Calculated properties

Q: What does hybrid DFT (HSE06) give for rhombohedral BTO?
A: The calculated E_g^dir is 4.019 eV.
Measurements on BaTiO3 (tetragonal, P4mm) find a smallest direct gap of 3.05 eV (single crystal, 298 K, from k^2 extrapolation, optical absorption edge).

Q: What does HSEsol give for lithium indium telluride [No. 115]?
A: The calculated E_g^dir is 1.436 eV.
In experiments on LiInTe2 (tetragonal, I-42d), the band gap is 1.5 eV (direct).

Task: estimate the PBE0@PBE result for ordered Cd₀.₂₅Zn₀.₇₅O [No. 156].
Answer: calculated E_g^dir 2.299 eV
As measured, Cd0.25Zn0.75O (alloy, P63mc) has a band gap of 2.46 eV (film, near-band-edge luminescence).

Task: estimate the GLLB-SC result for BiSbSe₂Cl₂ [No. 11].
Answer: calculated E_g^dir 2.573 eV